formula & symmetry & theory & average volume per atom [A^3/atom] & experimental value \\
\hline
TiRu$_2$Al & P4/mmm & r²SCAN & 13.9 & - \\
calcium cyanamide & R$\bar{3}$m & r²SCAN & 14.6 & volume = 14.54 Å³/atom (diffraction) \\
cotunnite (PbCl2) & Pnma & PBEsol & 25.5 & volume = 25.91 Å³/atom (diffraction) \\
TaNb3 & Fm-3m & optB88-vdW & 18.1 & - \\
CdHgS$_2$ & P3m1 & PET-OMat-S+D3(BJ) (machine-learned potential) & 25.6 & - \\
rock-salt aluminum nitride & - & PET-OMat-S (machine-learned potential) & 8.4 & AlN (P63mc): volume = 10.43 Å³/atom (diffraction) \\
galena (lead sulfide) & - & PBE & 26.9 & volume = 26.06 Å³/atom (250 K, diffraction) \\
TiGe3O8 & P3m1 & PET-MAD-S 1.6 (machine-learned potential) & 21.5 & - \\
LiNa$_2$AgO$_2$ & C2/c & PBE & 15.3 & - \\
diamond-cubic germanium & - & LDA & 21.9 & volume = 22.64 Å³/atom (298 K, diffraction) \\
Au$_2$BrCl & I4$_1$md & PBE & 30.2 & - \\
GaB$_5$N$_5$As & P1 & SevenNet-0+D3(BJ) (machine-learned potential) & 12.4 & - \\
SnGeN$_2$ & Ima2 & PET-OMAD-S (machine-learned potential) & 13.8 & - \\
Bi$_2$AlRuO$_6$ & R$\bar{3}$ & PBEsol & 11.5 & - \\
SiGe$_5$N$_8$ & R$\bar{3}$m & PBEsol & 9.7 & - \\
Sc$_3$Al$_2$N$_5$ & Immm & MACE-MPA-0+D3(BJ) (machine-learned potential) & 10.1 & - \\
In2Al2P3As & Cm & PBEsol & 23.3 & - \\
PtNi$_2$ & P$\bar{3}$m1 & EAM (force field) & 12.0 & - \\
Ta$_2$NbGe$_6$ & C222 & MACE-MPA-0 (machine-learned potential) & 16.2 & - \\
rock-salt hafnium nitride & Fm$\bar{3}$m & r²SCAN & 11.6 & volume = 11.53 Å³/atom (diffraction) \\
NaLiMg2F6 & Amm2 & PET-MAD-S 1.6 (machine-learned potential) & 10.3 & - \\
Fe4Co & I4/mmm & PBEsol & 11.1 & - \\
LuAuGe & P6$_3$mc & PBE & 20.4 & volume = 19.68 Å³/atom (diffraction) \\
CdZn$_2$O$_3$ & Imm2 & PBE & 13.6 & - \\